First-principles data

Task: estimate the PET-OMat-S (machine-learned potential) result for a neutral aluminum-on-scandium antisite defect (site 1 of 2) in Al2InN6Sc3 in P2/m (24-atom supercell, referenced to the pure elements).
Answer: formation energy 1.5 eV

Q: What does PBEsol give for a (100) slab of CuInNi2 in I4/mmm (5.8 Å slab)?
A: The density of states within about 0.2 eV of the Fermi level is 0.539 states/eV per atom.

Q: What does HSE12s give for a (001) surface slab of Al2CoNi2 (ca. 7 Å thick, in the ordered crystal's own setting, outermost Ni sites occupied by Pt)?
A: The density of states within about 0.2 eV of the Fermi level is 0.229 states/eV per atom.

Task: estimate the rVV10 result for CrMn3Te8 in R-3m.
Answer: bulk modulus 32 GPa

Q: What does HSE06 give for a (100) slab of Cs4O4Ru in I4/m (8.5 Å slab) (remark: not the ground state)?
A: The ionization potential is 2.5 eV.

Q: What does HSE06+D3(BJ) give for an arsenic dopant on a sulfur site (site 3 of 5) in NbS5Te3W3 in P3m1 (1 of 15 replaced)?
A: The substitution energy is 1.7 eV.

Q: What does PBEsol give for a (100) slab of Al3Ge2Sc2 in C2/m (14.4 Å slab)?
A: The density of states within about 0.2 eV of the Fermi level is 0.431 states/eV per atom.

Q: What does BEEF-vdW give for Al9Co4Ni2 in R3?
A: The formation energy is -0.5 eV/atom.

Task: estimate the PBEsol result for Ga substituting for Al in LaPtNiAl in R3m (1 in 8).
Answer: density of states within about 0.4 eV of the Fermi level 0.573 states/eV per atom

Q: What does HSE06 give for a bromine dopant on a sulfur site in PPtS in P213 (1 of 16 replaced) (remark: doubtful: it includes the strain energy of another functional's geometry)?
A: The substitution energy is 1.7 eV.

Task: estimate the optB86b-vdW result for BHf2Ru6 in Fm-3m.
Answer: density of states within about 0.4 eV of the Fermi level 1.134 states/eV per atom

Task: estimate the PBEsol result for BrNZn2 in Pna21.
Answer: lattice constant a 6.183 Å, lattice constant b 7.521 Å, lattice constant c 6.019 Å, density 5.332 g/cm³, mean distance to the nearest neighbour 2.069 Å and shortest distance between two atoms 1.870 Å
Measurements on it find a = 6.222, b = 7.65, c = 6.094 Å (293 K, X-ray diffraction, on the paper's own axes).

Q: What does PBEsol+DMFT give for Mn2Se4Ti in P-1?
A: The largest lasting moment of a d shell in the paramagnet is 4.307 μB and the largest instantaneous moment of a d shell is 4.372 μB.

Q: What does HSE12 give for neutral carbon at an interstitial site in Ba2LaO7Ti2 in I4/mmm (24-atom host supercell)?
A: The density of states within about 0.4 eV of the Fermi level is 0.033 states/eV per atom.

Q: What does PBEsol give for AlGa2N3 in P-4m2?
A: The calculated widest gap near the Fermi level is 2.344 eV and the calculated gap between filled and empty levels is 2.344 eV.
Experiment gives AlGa2N3 (alloy, P63mc) a band gap of 4.09 eV (film, photoluminescence peak).

Task: estimate the HSE06 result for Bi2Ga2Hf3Ni4Zr in C2.
Answer: formation energy -0.6 eV/atom